compound  space group  case  theory  remark  result  measured
TiNb5Ga2C2  Amm2  -  PBEsol  -  formation energy -0.60 eV/atom  -
Ga7P5Sb2  R3m  -  r2SCAN  -  formation energy -0.36 eV/atom  -
Zn3FeS4  I-42m  -  BLYP  doubtful: it includes the strain energy of another functional's geometry  formation energy -0.67 eV/atom  -
InSiGe2C3N  No. 6  -  HSE06  -  mass density 5.755 g/cm³; ⟨dNN⟩ 1.926 Å; lattice parameter along the a axis 5.338 Å; cell length b 3.233 Å; c 5.655 Å; conventional unit cell angle β 90.38 °  -
NaBiTa2O6  Fm-3m  -  WC  -  near-Fermi-level density of states (DOS, window half-width ≈ 0.2 eV) 0.350 states/eV per atom  -
NbTaZr2Ge2  No. 71  biaxial ε∥ = -1.2%, (001) plane  PBEsol  -  volume per atom 17.8 Å³/atom  -
Ta3Ca4NaO12  No. 229  -  PBEsol  without LO-TO splitting  maximum zone-center phonon frequency (no LO-TO splitting) 903 cm⁻¹  -
VFeNi2  P4/mmm  -0.5% biaxial strain in the (001) plane  PBEsol  doubtful  lattice parameter along the a axis 3.435 Å; c 3.667 Å; mass density 8.600 g/cm³; ⟨dNN⟩ 2.429 Å; shortest V nearest-neighbour distance 2.429 Å; longest V bond length in the first coordination shell 2.513 Å  -
Al2B3N3As2  No. 160  -  LDA  -  near-Fermi-level density of states (DOS, window half-width ≈ 0.2 eV) 0.125 states/eV per atom  -
TaIr  Pm-3m  -  r2SCAN  -  volume per atom 16.3 Å³/atom  TaIr (Pmma): volume = 15.47 Å³/atom (diffraction)
Cr2B  I4/mcm  at 1.5 GPa  HSE06  -  theoretical band-gap energy 0.00 eV  Cr2B (tetragonal, I4/mcm) at ambient pressure: band gap = 0 eV (metallic, no gap)
Pb5Sn3O8  No. 107  -  LDA  -  volume per atom 18.4 Å³/atom  -
WNbHf2C4  No. 12  -  SevenNet-0 (machine-learned potential)  -  volume per atom 11.7 Å³/atom  -
Bi2UO6  No. 164  -  DD-RSH-CAM  -  theoretical band-gap energy 3.57 eV  -
InHgTeI  No. 156  +1.6% biaxial (0001) strain at constant perpendicular cell length  SCAN  -  theoretical band-gap energy 0.81 eV  -
PtNi5Fe  No. 44  -  EAM (force field)  -  volume per atom 11.3 Å³/atom  -
Sn8GePb7  No. 81  at 1 GPa  PBEsol  -  volume per atom 35.8 Å³/atom  -
RhThAs  No. 216  -  r2SCAN  -  absorption edge at α = 10 μm⁻¹ 1.451 eV; reflectance at 589 nm 49.69 %; real part of the complex refractive index at 589 nm 3.309; extinction coefficient κ (λ = 589 nm) 2.783; real part of the complex refractive index at 193 nm 1.817; extinction coefficient κ (λ = 193 nm) 2.752  -
In2Ca3O5Se  No. 123  -  PBEsol  doubtful  direction-averaged optical dielectric constant 5.216; static refractive index n(0) averaged over directions 2.284  -
SiMnSe4  No. 12  biaxial ε∥ = +1%, (100) plane  rVV10  -  volume per atom 21.7 Å³/atom  -
SnCaS2  No. 74  -  PET-OMat-S+D3(BJ) (machine-learned potential)  -  incompressibility 61 GPa  -
Al6AuCuLa6Si4  No. 189  biaxial ε∥ = +3%, (0001) plane  r2SCAN  -  perpendicular strain ε⊥ along the (0001) normal -2.172 %  -
Sn5Al2Ti4Ge  No. 8  -  TM  -  near-Fermi-level density of states (DOS, window half-width ≈ 0.4 eV) 0.450 states/eV per atom  -
AuPd2Sr4  No. 160  R3m ordered phase, 75% dissimilar pairs  PET-OMat-S (machine-learned potential)  -  modulus of rigidity (Hill average) 13.90 GPa; Hill-averaged Young's modulus 36.33 GPa; largest normal-mode wavenumber at the simulation cell's Brillouin-zone center 129.3 cm⁻¹; energy relative to the R-3m ordering with 100% unlike pairs -2.728 meV per atom; Poisson's ratio (Voigt–Reuss–Hill average) 0.307; longitudinal sound speed in the polycrystalline material 2.933 km s⁻¹  -
AlInTe2  No. 8  uniaxial ε_[100] = +3%, ε⊥ = 0  HSE06  -  theoretical band-gap energy 1.14 eV  -
CoNiSe3  R-3  -  optB88-vdW  -  near-Fermi-level density of states (DOS, window half-width ≈ 0.2 eV) 0.824 states/eV per atom  -
BiYO4  No. 141  -2.4% biaxial (001) strain at constant perpendicular cell length  PBEsol  -  conduction-band effective mass 0.23 m_e  -
GaCsCl3  No. 221  starting from the P1 structure  PBEsol  -  incompressibility 36 GPa  -
GaAlS2Te  No. 25  [100], [001] shear strain component = +3%  HSE06  -  ⟨dNN⟩ 2.343 Å; shortest Al nearest-neighbour distance 2.269 Å; longest Al bond length in the first coordination shell 2.563 Å  -
AlGa4P2As3  No. 44  -  r2SCAN  doubtful  extinction coefficient κ (λ = 589 nm) 0.123  -
LiICl2  P63/mmc  -  HSE06  -  conduction-band effective mass 0.53 m_e  -
C6N6O3  P21  at 2 GPa  rVV10  -  conduction-band effective mass 2.12 m_e  -